Calculated properties

1. orthorhombic CoNiSi2Ti2 (Pmn21, no. 31): DFT (PBEsol) (remark: doubtful: it includes the strain energy of another functional's geometry) ΔE_f -0.89 eV atom⁻¹
2. tetragonal F2O4SbTa (I-42m, no. 121): DFT (PBEsol) ΔE_f -2.18 eV atom⁻¹
3. trigonal C2SiV (P3m1, no. 156): DFT (PBEsol) ΔE_f 0.03 eV atom⁻¹
4. monoclinic Mo2S3Se3W (Cm, no. 8): optB88-vdW (remark: doubtful: it includes the strain energy of another functional's geometry) ΔE_f -0.82 eV atom⁻¹
5. MnP-type GePt (Pnma, no. 62): DFT (PBE) ΔE_f -0.45 eV atom⁻¹ [measured: formation enthalpy -91 kJ/mol (by direct synthesis calorimetry)]
6. Si8GeCSn6 (Amm2): SCAN (remark: doubtful: it includes the strain energy of another functional's geometry) ΔE_f 0.30 eV atom⁻¹
7. cubic CdCl8Li4Zn (F-43m, no. 216): PBE+D3 ΔE_f -1.66 eV atom⁻¹
8. TaPbSeS (P31m): MS2 (remark: doubtful: it includes the strain energy of another functional's geometry) ΔE_f -0.78 eV atom⁻¹
9. Zn4SO3 (P3m1): MACE-MPA-0 (machine-learned potential) ΔE_f -1.29 eV atom⁻¹
10. monoclinic CoPt3Si4 (Cm, no. 8): r2SCAN meta-GGA ΔE_f -0.65 eV atom⁻¹
11. tetragonal Pd4Se (P-421c, no. 114): DFT-LDA (remark: doubtful: it includes the strain energy of another functional's geometry) ΔE_f -0.16 eV atom⁻¹
12. ilmenite O3SnZn: DFT-LDA (remark: doubtful: it includes the strain energy of another functional's geometry) ΔE_f -1.88 eV atom⁻¹